Computed values

SnGeO$_4$ in Cmmm, orthorhombic was studied in DFT-LDA, where its frequency of the lowest Γ-point optical mode (negative values denote imaginary frequencies) equals 127.6 cm⁻¹.

Within PET-OMAD-S (machine-learned potential), SnSi$_7$C$_8$ in R3m, rhombohedral is found to have a VRH shear modulus G of 152.6 GPa, a polycrystalline Young's modulus (Hill) of 364.8 GPa, a single-crystal elastic constant C11 of 425.6 GPa, a single-crystal elastic constant C12 of 107.0 GPa, a single-crystal elastic constant C13 of 58.70 GPa and a single-crystal elastic constant C33 of 495.0 GPa.

CuIn$_2$GeO$_6$ in P$\bar{6}$m2, hexagonal was studied in DFT-LDA, where its a-axis lattice constant equals 3.396 Å, its c lattice constant equals 11.39 Å, its crystal density equals 6.741 g/cm³, its mean nearest-neighbour distance equals 1.932 Å, its minimum first-shell distance around In equals 2.090 Å and its distance from In to its farthest first-shell neighbor equals 2.316 Å.

Within HSE06@PBE, AlAsO$_4$ in I$\bar{4}$, tetragonal is found to have a theoretical band gap E$_g$ of 6.38 eV.

PdAuPb$_4$Sb$_4$ in C222, orthorhombic was studied in DFT (PBEsol), where its density of states N(E) averaged over approximately E$_F$ ± 0.2 eV equals 0.480 states/eV per atom.

Within DFT (PBE), Ga$_6$SbPTe$_4$ in C2/m, monoclinic is found to have a density of states N(E) averaged over approximately E$_F$ ± 0.4 eV of 0.364 states/eV per atom.

Within HSE06@PBE, SnSi$_9$ in I$\bar{4}$, tetragonal (at the lattice parameters of GeSi$_9$) is found to have a theoretical band gap E$_g$ of 1.06 eV.

Within SevenNet-l3i5 (machine-learned potential), Sc$_2$Ge$_2$S$_5$ in P$\bar{3}$m1, trigonal (remark: doubtful: it includes the strain energy of another functional's geometry) is found to have a ΔE$_f$ of -1.07 eV/atom.

Within rev-vdW-DF2, Cu$_2$SnGeO$_4$ in Cm, monoclinic is found to have a density of states N(E) averaged over approximately E$_F$ ± 0.2 eV of 0.335 states/eV per atom.

Within DFT-LDA, Hf$_4$Zr$_3$Sn in Pmm2, orthorhombic is found to have a density of states N(E) averaged over approximately E$_F$ ± 0.2 eV of 0.912 states/eV per atom.

rock salt HfC was studied in PET-OMAD-S (machine-learned potential), where its VRH shear modulus G equals 160.0 GPa, its polycrystalline Young's modulus (Hill) equals 388.8 GPa, its single-crystal elastic constant C11 equals 513.5 GPa, its single-crystal elastic constant C12 equals 84.03 GPa and its single-crystal elastic constant C44 equals 131.2 GPa. As measured, it has a shear modulus of 193 GPa (polycrystal, 298 K, C/Hf 0.967, adjusted to zero porosity), a Young's modulus of 461 GPa (B1 NaCl, 298 K), a C11 of 500 GPa (B1 NaCl, 298 K), a C12 of 114 GPa (B1 NaCl, 298 K) and a C44 of 180 GPa.

Y$_2$O$_2$Se in I4/mmm, tetragonal was studied in DFT-LDA, where its ΔE$_f$ equals -3.46 eV/atom.